Li4Ni3Sn3Nb2O16 [Cm] was studied in r2SCAN+U, where its ρ equals 5.38 g cm⁻³ and its energy above the lowest-energy combination of other phases equals 40 meV/atom.

Ga3WN5 [Pc] was studied in r²SCAN, where its ρ equals 7.49 g cm⁻³, its energy above the lowest-energy combination of other phases equals 93 meV/atom and its cohesive energy equals 4.99 eV per atom.

Within r²SCAN, HP3-silicon disulfide (spin polarization neglected) is found to have a heat of formation of -0.74 eV per atom. In experiments on SiS2 (Ibam), the formation enthalpy is -250.6 kJ/mol (298 K).

Within r2SCAN+rVV10, ordered AlTe0.5S2.5 [P1] is found to have a ρ of 2.97 g cm⁻³, an energy above the lowest-energy combination of other phases of 123 meV/atom and a cohesive energy of 3.84 eV per atom.

Within r2SCAN+rVV10, CuMg3SbF5 [Pmn2_1] is found to have a magnetization M of 0.00 Bohr magnetons per atom.

Y3AlSb4 [P3m1] (spin polarization neglected) was studied in r2SCAN+rVV10, where its mean atomic volume equals 29.5 Å3/atom.

Within HSE06, bismuth phosphate (BiPO4) [P2_13] is found to have a calculated minimum direct energy gap of 6.20 eV and a calculated E_gap with SO coupling of 5.11 eV. Measurements on BiPO4 (P21/c) find a band gap of 4.49 eV (powder, diffuse reflectance).

La2Ni17 [R-3m] was studied in r²SCAN, where its heat of formation equals -0.12 eV per atom.

The (001) surface of Na2MgMn2P2H2 [I4/mmm] was studied in r²SCAN, where its surface energy per unit area equals 0.43 J/m2.

Nb4VN5 [P63/mmc] was studied in r²SCAN, where its heat of formation equals -1.31 eV per atom.

BaSn2 [R-3m] was studied in r²SCAN, where its heat of formation equals -0.64 eV per atom.

Zr3Ni4Bi4 [I-42m] was studied in r²SCAN, where its mean atomic volume equals 21.4 Å3/atom.

Within r²SCAN, NaZnAl2N3 [Pmn21] is found to have a magnetization M of 0.00 Bohr magnetons per atom.

W4Si3 [P4/nmm] was studied in r²SCAN, where its heat of formation equals -0.08 eV per atom.

Li3La2V4O12 [Cmmm] (double counting: following, bands: pbesol, kelvin: 600) was studied in PBEsol+DMFT at 600 K, where its magnetic-ion contribution to the states at the poorer edge of the DMFT gap (0 if there is no gap or a wide band sets it) equals 0.00 %.

Within r2SCAN+U, LuCuO3 [Pnma] is found to have a heat of formation of -2.25 eV per atom.